Simulation summary

We ran TPSS on defect chalcopyrite MnGa2Se4 and found that its volume is 25.4 Å³/atom. As measured, MnGa2Se4 (I-4) has a volume of 24.76 Å³/atom (diffraction).
We ran r2SCAN meta-GGA on Ru2CuAl in P4/mmm and found that its electronic density of states near the Fermi level (within about 0.2 eV) is 0.773 states/eV per atom, its polycrystalline shear modulus in the Voigt-Reuss-Hill approximation is 112.3 GPa, its polycrystalline Young's modulus (Hill) is 290.1 GPa, its elastic stiffness constant C11 is 431.8 GPa, its elastic stiffness constant C12 is 75.04 GPa and its elastic stiffness constant C13 is 190.9 GPa.
We ran DFT (PBEsol) on Pd9AgBi2 in P4/mmm and found that its enthalpy of formation is -0.19 eV per atom.
We ran PBEsol+SOC on Cr2FeGaN in P4/mmm (biaxially strained by +1.2% in the (001) plane) and found that its magnetic moment is 0.28 μB per atom.